DFT results

GGA-PBE predicts that ordered GeS0.2Te0.8 in #8 has a length of lattice vector a of 7.593 angstrom, a cell length b of 4.151 angstrom and a lattice constant c of 16.97 angstrom.
GGA-PBEsol gives MgMn4O8 in R-3m a length of lattice vector a of 5.591 angstrom and a lattice constant c of 14.91 angstrom.
DFT-LDA gives caesium aluminate (CsAlO2) in #227 a length of lattice vector a of 8.045 angstrom. Experimentally, it has a = 8.098 Å (diffraction).
GGA-PBEsol predicts that Li2MnFeO4 (lithium manganese iron oxide) in #25 has a length of lattice vector a of 2.779 angstrom, a cell length b of 4.035 angstrom and a lattice constant c of 5.820 angstrom.
DFT-LDA gives Cl substituting for O (next to 1 Al and 3 Ga) in Al2InGaO6 in P-3m1 (16.7% Cl) a length of lattice vector a of 3.224 angstrom, a lattice constant c of 13.02 angstrom, a mean dopant–neighbour distance over the 4 closest atoms of 2.636 angstrom and a volumetric strain based on volume per atom of 17.05 %.
GGA-PBE gives S substituting for As (next to 1 Ga and 3 In) in InGa2PAs2 in P3m1 (25% S) a length of lattice vector a of 4.110 angstrom, a lattice constant c of 10.20 angstrom, a mean dopant–neighbour distance over the 4 closest atoms of 2.602 angstrom and a volumetric strain based on volume per atom of 0.776 %.
GGA-PBEsol predicts that Ta6Mo intermetallic in #12 has a length of lattice vector a of 10.31 angstrom, a cell length b of 3.242 angstrom, a lattice constant c of 7.313 angstrom, a ρ_calc of 16.23 g/cm3, an average nearest-neighbor distance ⟨d_NN⟩ of 2.771 angstrom and an angle β between the conventional lattice vectors a and c of 98.35 deg.
GGA-PBE gives TlBiSe2 in R-3m a length of lattice vector a of 4.317 angstrom, a lattice constant c of 22.91 angstrom, a ρ_calc of 7.697 g/cm3, an average nearest-neighbor distance ⟨d_NN⟩ of 3.068 angstrom and a closest atom–atom distance of 2.990 angstrom. As measured, it has a = 4.25, c = 22.3 Å (x-ray diffraction).
GGA-PBEsol predicts that O substituting for N (site 2 of 4) in YSc4GaN6 in P2/m (1 in 12) has a length of lattice vector a of 5.520 angstrom, a cell length b of 3.169 angstrom, a lattice constant c of 7.846 angstrom, a mean dopant–neighbour distance over the 6 closest atoms of 2.324 angstrom and a volumetric strain based on volume per atom of -0.254 %.
GGA-PBEsol gives Y at the Ce position in Ce2ZrS6 (cerium zirconium sulfide) in #164 (1 in 8) a length of lattice vector a of 4.609 angstrom, a lattice constant c of 10.48 angstrom, a mean dopant–neighbour distance over the 8 closest atoms of 2.820 angstrom and a volumetric strain based on volume per atom of -0.279 %.
GGA-PBE gives Sr at the Y position in LaYTa2O8 (lanthanum yttrium tantalum oxide) in #5 (1 in 4) a length of lattice vector a of 7.237 angstrom, a cell length b of 11.41 angstrom, a lattice constant c of 5.162 angstrom, a mean dopant–neighbour distance over the 8 closest atoms of 2.568 angstrom and a volumetric strain based on volume per atom of 1.866 %.
DFT-LDA gives L11 NiCu in R-3m a length of lattice vector a of 2.446 angstrom, a lattice constant c of 12.07 angstrom, a ρ_calc of 9.743 g/cm3, an average nearest-neighbor distance ⟨d_NN⟩ of 2.446 angstrom and a closest atom–atom distance of 2.446 angstrom.
GGA-PBE predicts that MoRuN2 (molybdenum ruthenium nitride) in #194 has a length of lattice vector a of 2.877 angstrom, a lattice constant c of 11.18 angstrom, a ρ_calc of 9.330 g/cm3, an average nearest-neighbor distance ⟨d_NN⟩ of 2.146 angstrom and a closest atom–atom distance of 2.121 angstrom.
r²SCAN gives Ga at the Al position (site 3 of 3) in InAlAsSb in #156 (1 in 9) a length of lattice vector a of 4.325 angstrom, a lattice constant c of 21.38 angstrom, a mean dopant–neighbour distance over the 4 closest atoms of 2.606 angstrom and a volumetric strain based on volume per atom of -0.087 %.
GGA-PBEsol predicts that Cl at the Se position in ordered MgS0.5Se0.5 in #115 (1 in 8) has a length of lattice vector a of 4.100 angstrom, a lattice constant c of 5.820 angstrom, a mean dopant–neighbour distance over the 4 closest atoms of 2.639 angstrom and a volumetric strain based on volume per atom of 0.692 %.
PBE+D3(BJ) gives Cl at the S position (next to 3 Ti) in TiVS2Se2 in #156 (25% Cl) a length of lattice vector a of 3.291 angstrom, a lattice constant c of 12.16 angstrom, a mean dopant–neighbour distance over the 3 closest atoms of 2.498 angstrom and a volumetric strain based on volume per atom of 0.950 %.
GGA-PBEsol predicts that Bi2Sb2STe5 in #8 has a length of lattice vector a of 20.20 angstrom, a cell length b of 4.256 angstrom, a lattice constant c of 7.355 angstrom, a ρ_calc of 7.049 g/cm3, an average nearest-neighbor distance ⟨d_NN⟩ of 2.931 angstrom and an angle β between the conventional lattice vectors a and c of 97.15 deg.
GGA-PBEsol gives P at the Te position in ordered PbS0.5Te0.5 in #166 (1 in 7) a length of lattice vector a of 4.346 angstrom, a lattice constant c of 21.00 angstrom, a mean dopant–neighbour distance over the 6 closest atoms of 2.918 angstrom and a volumetric strain based on volume per atom of -2.373 %.
GGA-PBEsol predicts that a free-standing 2D crystal of GeBi2Te4 has a length of lattice vector a of 4.255 angstrom and a height difference Δz between the highest and lowest atoms of 11.11 angstrom.
GGA-PBE gives GaScO3 (gallium scandium oxide) in #8 a length of lattice vector a of 12.83 angstrom, a cell length b of 3.200 angstrom and a lattice constant c of 6.089 angstrom.
GGA-PBEsol gives Ge substituting for Al (4-fold site) in SrAl4 in I4/mmm (1 in 20) a length of lattice vector a of 4.446 angstrom, a lattice constant c of 11.05 angstrom, a mean dopant–neighbour distance over the 4 closest atoms of 2.632 angstrom and a volumetric strain based on volume per atom of 0.241 %.
GGA-PBEsol gives Sb at the Mg position in magnesium metasilicate (MgSiO3) in #12 (16.7% Sb) a length of lattice vector a of 12.44 angstrom, a cell length b of 2.831 angstrom, a lattice constant c of 6.053 angstrom, a mean dopant–neighbour distance over the 6 closest atoms of 2.345 angstrom and a volumetric strain based on volume per atom of 10.37 %.
r²SCAN gives D024 HfPd3 in P63/mmc a length of lattice vector a of 5.620 angstrom and a lattice constant c of 9.228 angstrom. In the lab, it shows a = 5.593, c = 9.193 Å (D0_24).
GGA-PBE predicts that cubic perovskite BaNbO3 has a length of lattice vector a of 4.121 angstrom, a ρ_calc of 6.602 g/cm3, an average nearest-neighbor distance ⟨d_NN⟩ of 2.231 angstrom and an average distance d_avg from Nb to the 6 nearest atoms of 2.060 angstrom. When it is measured, a = 4.039 Å (diffraction).